C7H8N6O2S (P-1): calculated and measured properties

Volume. Experiment gives 10.57 Å³/atom (296 K, diffraction). Calculations give 9.85 Å³/atom with r2SCAN+rVV10.